With HSE06 hybrid DFT, we obtain for Co4NiVS8 (R3m) (+1% biaxial strain in the (0001) plane) (remark: doubtful) a highest spin moment of any atom of 2.442 μ_B. Calculations on CuFeS2 (I-4) (+1.5% uniaxial strain along [001]) with r2SCAN meta-GGA (remark: doubtful: the cell may not be fully relaxed) yield a highest spin moment of any atom of 3.264 μ_B. In the lab, CuFeS2 (I-42d) shows an ordered moment of 3.57 μB (for Fe, at 4.2 K, by neutron diffraction, on a powdered natural specimen). Calculations on SrCrF4 (I4/mcm) (spins alternating (101) planes) with r2SCAN meta-GGA yield a highest spin moment of any atom of 3.729 μ_B and an energy relative to the FM-initialized state of 1.33 meV per Cr atom. With r2SCAN meta-GGA, we obtain for Sr3LaRuZnO8 (Amm2, #38) ((100) biaxial strain, ε = -0.8%) a highest spin moment of any atom of 2.009 μ_B, a strain energy per atom of 1.418 meV per atom and a half-trace of the in-plane stress tensor (compression negative) of -1.878 GPa. Calculations on Mn3ZnSeTe3 (P3m1) (on the lattice of Cd3ZnSeTe3) with r2SCAN meta-GGA yield a highest spin moment of any atom of 4.525 μ_B and a median photon energy hν for optical transitions of 4.761 eV. With DFT-LDA, we obtain for CrIr5 (Cmmm, #65) (120° spin spiral) a highest spin moment of any atom of 0.002 μ_B. Calculations on VSe (Cmcm, #63) (uniaxial [010] strain of -1.5%) with GGA-PBEsol yield a highest spin moment of any atom of 1.992 μ_B, a strain energy per atom of 0.841 meV per atom and an axial stress under uniaxial loading (tensile positive) of -0.958 GPa. With BEEF-vdW, we obtain for CsYMnCl6 (P312, #149) a highest spin moment of any atom of 4.495 μ_B. With DFT-LDA, we obtain for Zr2TiVS8 (P-3m1, #164) a highest spin moment of any atom of 0.991 μ_B. Calculations on a 2D sheet of CuCl2 (uniaxial strain of +2.4% in the sheet plane, transverse to the shortest primitive vector, no Poisson relaxation) with HSE03 yield a highest spin moment of any atom of 0.617 μ_B. With GGA-PBEsol, we obtain for Cd4MnS4Se (I-4) (spins alternating (101) planes) a highest spin moment of any atom of 4.063 μ_B and a total energy relative to the ferromagnetically initialized calculation of -2.63 meV per Mn atom. Calculations on MgAg2MnO4 (P2/m) (-2.25% biaxial strain in the (001) plane) with GGA-PBEsol yield a highest spin moment of any atom of 2.490 μ_B, a strain energy per atom of 9.932 meV per atom and a half-trace of the in-plane stress tensor (compression negative) of -6.364 GPa. With PBEsol+U, we obtain for MgV2O5 (Cmcm) (+3.38% shear strain between [001] and [100]) a highest spin moment of any atom of 1.031 μ_B. With r2SCAN meta-GGA, we obtain for Sr2NiO4 (Fd-3m) a highest spin moment of any atom of 2.028 μ_B. Calculations on VZrS2Se2 (P-3m1, #164) (at p = 1 GPa) with DFT-LDA yield a highest spin moment of any atom of 0.802 μ_B. Calculations on H4CuO2Cl2 (Pmna) (at 5 GPa) with r2SCAN+D3(BJ) yield a highest spin moment of any atom of 0.662 μ_B. Calculations on IrAuF6 (R-3, #148) with DFT-LDA yield a highest spin moment of any atom of 0.000 μ_B. Calculations on U2N2Se (P-3m1, #164) with HSE03 yield a highest spin moment of any atom of 1.972 μ_B. As measured, U2N2Se (P-3m1) has an ordered moment of 2.3 μB (for U, 4 K, neutron diffraction). With GGA-PBEsol, we obtain for CuCrCl3Br (P1, #1) (remark: not the ground state) a highest spin moment of any atom of 2.661 μ_B. With PBEsol+SOC, we obtain for NpF3 (P6_3/m, #176) a highest spin moment of any atom of 3.638 μ_B and a largest magnitude of the atomic orbital moment μL of 4.318 μ_B. With GGA-PBEsol, we obtain for CuS2O7 (P-1) (at 3 GPa) a highest spin moment of any atom of 0.664 μ_B. With HSE06 hybrid DFT, we obtain for Ti4S3SeTe4 (P3m1, #156) (same cell size and shape as Mo4S3SeTe4) a highest spin moment of any atom of 0.925 μ_B. Calculations on CuSiF6 (P-31c) with r2SCAN+rVV10 yield a highest spin moment of any atom of 0.828 μ_B. Calculations on RbCrTeO6 (P312) (at 10 GPa) with GGA-PBEsol yield a highest spin moment of any atom of 0.967 μ_B, a magnetocrystalline anisotropy energy E_MCA (positive favors an easy axis) of -0.010 meV per atom, a uniaxial magnetocrystalline anisotropy constant Ku (positive for easy axis) of -0.120 MJ/m³ and an orbital magnetic moment μL of the most magnetic species of -0.003 μ_B. With r2SCAN+rVV10, we obtain for C8H20AsLiO4 (C2/c, #15) a highest spin moment of any atom of 0.753 μ_B. Calculations on BaFeS2O8 (P-3m1, #164) (uniaxial [0001] strain of -1.5%) with GGA-PBEsol yield a highest spin moment of any atom of 3.490 μ_B, a strain energy per atom of 0.587 meV per atom and an axial stress under uniaxial loading (tensile positive) of -0.855 GPa. Calculations on LaCmBr3Cl3 (P-6, #174) (+3% strain along [11-20], no Poisson relaxation) with GGA-PBEsol yield a highest spin moment of any atom of 6.731 μ_B, a strain energy per atom of 3.034 meV per atom and an axial stress under uniaxial loading (tensile positive) of 1.288 GPa. With HSE06 hybrid DFT, we obtain for Mg2CoCuN2 (Pmmm) a highest spin moment of any atom of 1.743 μ_B. Calculations on RbGdS2 (P6_3/mmc, #194) with HSE06 hybrid DFT yield a highest spin moment of any atom of 6.865 μ_B. With HSE06+D3(BJ), we obtain for C10H8Cl2CuI2N2 (P-1, #2) (uniaxial [100] strain of +1%) a highest spin moment of any atom of 0.671 μ_B. Calculations on Pt2VS6 (C2/m, #12) (same cell size and shape as Pt2TaS6) with HSE06 hybrid DFT yield a highest spin moment of any atom of 1.106 μ_B. Calculations on KNiAu3C6N6 (P312, #149) with r2SCAN meta-GGA yield a highest spin moment of any atom of 1.675 μ_B.